First-principles data

cubic TiBaO₃ (-4.5% biaxial strain in the (001) plane) was studied in MACE-MPA-0 (machine-learned potential) (remark: without LO-TO splitting), where its highest phonon wavenumber at q = 0 (without LO–TO splitting) equals 516 cm-1. As measured, unstrained TiBaO3 (P4mm) has a highest zone-centre phonon of 515 cm⁻¹ (single crystal, Raman).